Simulation summary

crystal, space group, system, method, result, experiment
yttrium hexaboride, Pm-3m, +4.5% biaxial strain in the (001) plane, PBE, density of states within about 0.2 eV of the Fermi level 0.135 states/eV per atom, -
VZr2CN2, I4mm, on the lattice of HfZr2CN2, PBE, density of states within about 0.2 eV of the Fermi level 0.644 states/eV per atom; spin polarisation near the Fermi level 57.60 %; largest spin moment on one atom 1.443 μB, -
fluorite-type copper dialuminide, Fm-3m, -, r²SCAN, density of states within about 0.2 eV of the Fermi level 0.263 states/eV per atom; mean Fermi velocity 11.94 10⁵ m/s, -
δ′-niobium(III) nitride, P63/mmc, +2% biaxial strain in the (0001) plane, PBEsol, "density of states within about 0.2 eV of the Fermi level 0.231 states/eV per atom; mean Fermi velocity 4.882 10⁵ m/s; Drude plasma energy (mean over directions) 3.699 eV; Drude plasma energy (in the basal plane) 3.438 eV; Drude plasma energy (along c) 4.172 eV; resistivity times mean free path, ρλ (mean over directions) 18.57 10⁻¹⁶ Ω m²", "NbN (Fm-3m): plasma energy 9.15 eV (film, Drude-Lorentz fit to a published dielectric function), plasma energy 8.89 eV (film, Drude-Lorentz fit to a published dielectric function), plasma energy 7.17 eV (film, 295 K, Drude-Lorentz fit to published optical spectra)"